DFT results

## H3IO2 (P1, No. 1)
r2SCAN+D4 results
computed least direct gap: 1.92 eV

## rubidium silver fluoride Rb3Ag2F11 (I4/mmm, No. 139)
r2SCAN results
computed least direct gap: 0.83 eV

## intermetallic Hf2RhIrBi2 (P-4m2, No. 115)
HSE06 results
computed least direct gap: 0.53 eV

## LiMn2NS (P4/mmm, No. 123)
r2SCAN results
computed least direct gap: 0.89 eV

## intermetallic MgTiIrGa (F-43m, No. 216)
HSE06 results
computed least direct gap: 1.72 eV

## Cu2AlBS4 (I-4, No. 82)
PBE results
computed least direct gap: 1.93 eV

## barium iron aluminum telluride BaFeAlTe4 (Imm2, No. 44)
HSE06 results
computed least direct gap: 0.38 eV

## potassium niobium tungsten oxide KNbWO6 (Ima2, No. 46)
HSE06 results
computed least direct gap: 4.46 eV

## lithium copper oxide Li3CuO2 (Ibam, No. 72)
r2SCANh results
computed least direct gap: 2.96 eV
density: 3.55 g/cm³
energy above competing phases: 26 meV/atom

## Al4(PO4)3(OH)3 (C2/c, No. 15)
HSE06 results
computed least direct gap: 7.81 eV

## HgB2S4 (I-4, No. 82)
HSE06 results
computed least direct gap: 3.11 eV

## Li2Ge2Se5 (Cmc21)
HSE06 results
computed least direct gap: 2.74 eV

## rutile-type MgH2
HSE06 results
computed least direct gap: 5.78 eV
density: 1.45 g/cm³
energy above competing phases: -219 meV/atom
observed: density = 1.45 g/cm³ (tetragonal, 298 K)

## silver bismuth fluoride AgBi2F12 (P-1, No. 2)
PBE results
computed least direct gap: 0.70 eV

## silver gold indium telluride AgAuIn2Te4 (P2_1, No. 4)
r2SCAN+rVV10 results
computed least direct gap: 0.32 eV

## InBr (Cmcm)
HSEsol results
computed least direct gap: 1.58 eV
density: 5.22 g/cm³
observed: smallest direct gap = 2.33 eV (2 K, polarised reflection), density = 4.96 g/cm³ (orthorhombic)

## hafnium tin selenide HfSnSe3 (Pnma, No. 62)
HSE06 results
computed least direct gap: 1.36 eV
computed band gap with spin-orbit coupling: 1.31 eV

## potassium chromium telluride KCrTe (P4/nmm, No. 129)
r2SCAN results
computed least direct gap: 0.45 eV

## BIBO (BiB3O6)
HSE06 results
computed least direct gap: 5.85 eV

## TiOSe (P2_13, No. 198)
HSE06 results
computed least direct gap: 2.39 eV

## In4SnTeS4 (R3m, No. 160)
HSE06 results
computed least direct gap: 0.58 eV

## Li2Pt(OH)6 (R-3)
HSE06 results
computed least direct gap: 4.74 eV

## potassium copper sulfide KCuS (Cmcm, No. 63)
HSE06 results
computed least direct gap: 3.44 eV

## Na3In(PO4)2 (C2/m)
HSE06 results
computed least direct gap: 5.67 eV

## thallium zinc iodide Tl2ZnI4 (P2_1, No. 4)
HSE06 results
computed least direct gap: 3.55 eV

## WTeO6 (R32, No. 155)
HSE06 results
computed least direct gap: 3.30 eV

## barium bismuth tantalum oxide Ba2BiTaO6 (R-3, No. 148)
HSE06 results
computed least direct gap: 3.65 eV
observed: Ba2BiTaO6 (R-3): band gap = 3.2 eV (film, 40 nm, optical absorption)

## calcium lutetium copper sulfide CaLuCuS3 (P2_1/m, No. 11)
HSEsol results
computed least direct gap: 1.59 eV
density: 5.16 g/cm³
energy above competing phases: 10 meV/atom

## rubidium copper zirconium sulfide RbCuZrS3 (Cmcm, No. 63)
HSE06 results
computed least direct gap: 1.48 eV
observed: band gap = 1.44 eV (diffuse reflectance)

## potassium thallium nickel chloride K2Tl2Ni3Cl10 (I4/mmm, No. 139)
r2SCAN+U results
computed least direct gap: 2.55 eV

## NaHSe (Cc, No. 9)
HSE06 results
computed least direct gap: 3.70 eV

## AgBiSeI2 (Cmcm)
r2SCAN+rVV10 results
computed least direct gap: 0.23 eV